Ga$_{3}$PAs$_{2}$ (P3m1) / RPBE / atomic volume: 23.7 Å3/atom
SiGe (R3m), +1.6% biaxial strain in the (0001) plane / PET-MAD-S 1.6 (machine-learned potential) / frequency of the lowest Γ-point optical mode (negative values denote imaginary frequencies): 102.2 cm^-1
MoCoSi$_{4}$ (R-3m) / PET-OMat-S (machine-learned potential) (remark: without LO-TO splitting) / ω$_{max}$(Γ): 405 cm^-1
HfSSe, atomically thin sheet / PBE / frequency of the lowest Γ-point optical mode (negative values denote imaginary frequencies): 102.2 cm^-1
Co15Al4 (P4/mmm), -1% biaxial strain in the (001) plane / PBEsol / strain perpendicular to the (001) plane: 1.880 %
NP-LaPtSn / PBEsol / ρ: 10.73 g/cm^3 / avg. NN distance r$_{NN}$: 2.847 angstrom / a: 7.498 angstrom / unit-cell edge length b: 4.654 angstrom / c lattice constant: 8.032 angstrom / mean bond length between the La site and its 16 nearest neighbours: 3.469 angstrom [measured: a = 7.558, b = 4.657, c = 8.053 Å (powder X-ray diffraction, on the paper's own axes)]
TiAsCl (P3m1), +1% (0001) biaxial strain / PET-OMAD-S+D3(BJ) (machine-learned potential) (remark: without LO-TO splitting) / ω$_{max}$(Γ): 303 cm^-1
LaYO$_{3}$ (P3m1) / PBE / frequency of the lowest Γ-point optical mode (negative values denote imaginary frequencies): 113.8 cm^-1